crystal	space group	system	lab value	method	result
C54-titanium disilicide	-	-	formation enthalpy -171 kJ/mol (solute-solvent drop calorimetry)	r2SCAN	formation energy per atom -0.5 eV per atom
BaAl4Se7	Pc	-	-	r2SCAN0	cell parameter a 7.667 Å; unit-cell edge length b 6.552 Å; c-axis length 14.800 Å; β 120.99 deg
C40 tantalum disilicide	-	-	-	r2SCAN+D3	net magnetic moment μ 0.0 μB per atom
PtHg	P4/mmm	-	a = 2.971, c = 3.825 Å (diffraction)	r2SCAN0	cell parameter a 2.991 Å; c-axis length 3.872 Å
cubic niobium nitride	-	-	bulk modulus 292 GPa (single crystal, from measured single-crystal elastic constants)	r2SCANh	bulk elastic modulus 337 GPa
D023 HfAl3	I4/mmm	-	a = 3.989, c = 17.156 Å (ZrAl3 type)	r2SCAN+D4	cell parameter a 3.964 Å; c-axis length 17.023 Å
L12 trinickel aluminide	-	-	ordered moment 0.075 μB (cubic Cu3Au type (L1_2), for Ni, magnetisation)	r2SCAN+D3	spin magnetic moment of Ni 0.36 μB
TiFe	Pm-3m	-	C44 74.9 GPa (B2 (CsCl type), ultrasonic resonance and velocity)	optB88-vdW	elastic tensor component C33 390 GPa; elastic tensor component C44 72.4 GPa; elastic tensor component C66 72.4 GPa
YbAgGe	P-62m	-	-	vdW-DF-cx	formation energy per atom -0.6 eV per atom
NaInSe₂	R-3m	single point on the r2SCAN geometry	-	G₀W₀@PBE	calculated energy band gap 2.0 eV
antifluorite potassium selenide	-	-	formation enthalpy -375 kJ/mol (cubic)	BEEF-vdW	formation energy per atom -1.1 eV per atom
trigonal cesium nitrate	-	-	-	MS2	calculated energy band gap 3.9 eV
InBr	Cmcm	-	formation enthalpy -175 kJ/mol (298 K)	PBE+D3	formation energy per atom -0.7 eV per atom
cesium iodate	R3m	-	a = 6.605 Å	optB88-vdW	cell parameter a 6.568 Å; c-axis length 8.097 Å
RbAuI₃	C2/m	-	-	BEEF-vdW	formation energy per atom -0.7 eV per atom
K2CuNbS4	Fddd	-	a = 5.585, b = 13.132, c = 23.126 Å (diffraction, on the paper's own axes)	PBE	cell parameter a 5.576 Å; unit-cell edge length b 13.399 Å; c-axis length 23.555 Å